Simulation summary

SevenNet-l3i5 (machine-learned potential) gives ZrTeO4 (Cmmm) a bulk modulus of 155 GPa. MACE-MPA-0 (machine-learned potential) gives beta-cadmium indium selenide (I-4) a shear modulus (Hill average) of 13.35 GPa, a Young's modulus (Hill average) of 34.28 GPa, an elastic constant C11 of 35.33 GPa, an elastic constant C12 of 19.84 GPa, an elastic constant C13 of 22.14 GPa and an elastic constant C33 of 39.52 GPa. LAK gives ordered In0.5Ga0.5P0.5As0.5 (P-4m2) (biaxial ε∥ = +0.75%, (001) plane) a hole mass (harmonic mean over directions) of 0.157 m_e, an energy relative to the unstrained cell of 1.034 meV/atom and a mean in-plane stress, positive in tension of 0.879 GPa. GGA-PBEsol predicts that Fe2Co3Pd3 (P4mm) has a density of 10.23 g/cm³, a mean distance to the nearest neighbour of 2.506 Å, a lattice constant a of 3.707 Å, a lattice constant c of 7.181 Å and a mean distance from the Pd site to its 12 nearest neighbours of 2.651 Å. GGA-PBEsol gives hcp cobalt (P6_3/mmc) (P = 6 GPa) a lattice constant a of 2.437 Å, a lattice constant c of 3.938 Å, a density of 9.665 g/cm³, a mean distance to the nearest neighbour of 2.420 Å and a mean distance from the Co site to its 12 nearest neighbours of 2.428 Å. When Co (P63/mmc) at ambient pressure is measured, the density is 8860 kg/m³, or 8.86 g/cm³ (at STP). When Co (hcp, P63/mmc) at ambient pressure is measured, a = 2.51, c = 4.068 Å (298 K). r²SCAN predicts that Al2LuLaO6 (I-42m) (biaxial ε∥ = +3%, (001) plane) has a lattice constant a of 5.414 Å, a lattice constant c of 7.372 Å, a density of 7.128 g/cm³, a mean distance to the nearest neighbour of 1.998 Å, a shortest distance from La to its first shell of neighbours of 2.470 Å and a longest distance from La to its first shell of neighbours of 2.896 Å. PET-OMat-S (machine-learned potential) gives Hf2WSiO8 (Pm) a volume of 11.5 Å³/atom. HSE06@PBE gives Tl3SbS3 (R3m) a calculated band gap of 1.75 eV. Experiment gives it a band gap of 1.78 eV (optical spectroscopy). SevenNet-l3i5+D3(BJ) (machine-learned potential) gives Al4GeO8 (C2/m) a formation energy of -2.77 eV/atom. GW (G0W0 from PBE) gives InGaN2 (P-4m2) (+0.5% biaxial strain in the (001) plane) a calculated band gap of 0.89 eV. Measurements on In0.5Ga0.5N (alloy, wurtzite, P63mc) find a band gap of 1.75 eV (film, 295 K, optical absorption). r2SCAN+D3(BJ) predicts that Ca2SrF6 (I4/mmm) (biaxial ε∥ = -2%, (001) plane) has a lowest optical phonon at the zone centre (negative if imaginary) of 111.3 cm⁻¹, a mean electronic relative permittivity of 2.210, a long-wavelength refractive index (mean over directions) of 1.487 and a birefringence (extraordinary less ordinary index) of 0.013. LDA gives γ-triphosphorus pentanitride (Imm2) (biaxial ε∥ = -3.6%, (001) plane) (remark: without LO-TO splitting) a highest zone-center phonon frequency of 1211 cm-1.